We ran r2SCAN on LuHf$_{4}$N$_{5}$ (R-3m) and found that its calculated energy band gap is 0.00 eV. When NaGa$_{2}$H$_{7}$ (C2) is calculated with r2SCAN, the calculated energy band gap is 4.88 eV. When Ag$_{4}$Mg$_{2}$Ni$_{3}$O$_{8}$ (P2/m) is calculated with r2SCAN, the calculated energy band gap is 0.00 eV. When CsInCl$_{2}$ (R-3m) is calculated with HSE06, the calculated energy band gap is 3.46 eV. When Na$_{2}$GeN$_{2}$ (I-42d) is calculated with HSE06, the calculated energy band gap is 2.88 eV. We ran HSE06 on AgBiSiTe4 (I-4) and found that its calculated energy band gap is 0.00 eV. We ran PBE on barium bromide (P-3m1) and found that its calculated energy band gap is 4.58 eV. We ran r2SCAN+D4 on As$_{3}$PTeS$_{4}$ (P-1) and found that its calculated energy band gap is 1.62 eV. We ran r2SCAN on LaTiOsO$_{6}$ (P4$_{2}$/m) and found that its calculated energy band gap is 0.08 eV. We ran r2SCAN on BaAgPdRuO$_{5}$ (Pmmm) and found that its calculated energy band gap is 0.00 eV. When Cs$_{3}$VF$_{5}$ (P6$_{3}$/mcm) is calculated with r2SCAN+U, the calculated energy band gap is 3.70 eV. We ran r2SCAN on K$_{3}$Al$_{2}$H$_{9}$ (P-3m1) and found that its calculated energy band gap is 1.72 eV. We ran HSE06 on Li$_{4}$NF (I4$_{1}$/a) and found that its calculated energy band gap is 3.50 eV. We ran r2SCAN+U on MnIrF$_{6}$ (P-1) and found that its calculated energy band gap is 0.24 eV. When K3P (P63/mmc) is calculated with an optimally tuned hybrid, the calculated energy band gap is 1.21 eV. We ran HSE06 on AgBiO2 (C2/m) and found that its calculated energy band gap is 2.50 eV. When Pb$_{4}$Mn$_{3}$AlO$_{4}$(BO$_{3}$)$_{4}$ (P-1) is calculated with r2SCAN+U, the calculated energy band gap is 1.23 eV. We ran r2SCAN on ordered Mg$_{0.5}$Zn$_{0.5}$PtO$_{3}$ (R3) and found that its calculated energy band gap is 2.27 eV. When NaBH$_{4}$S$_{4}$ (Pc) is calculated with HSE06, the calculated energy band gap is 5.03 eV. We ran HSE06 on NaYSe$_{2}$ (R-3m) and found that its calculated energy band gap is 2.72 eV. When potassium silicide (P-43n) is calculated with HSE06, the calculated energy band gap is 1.82 eV. We ran r2SCAN on NaMn$_{2}$ScO$_{6}$ (Pmc2$_{1}$) and found that its calculated energy band gap is 1.54 eV. As measured, AgI (P63mc) has a band gap of 2.8 eV. When silver iodide (Cm) is calculated with HSEsol, the calculated energy band gap is 1.42 eV. We ran DD-r2SCANH on BeCO3 (Ama2) and found that its calculated energy band gap is 10.84 eV.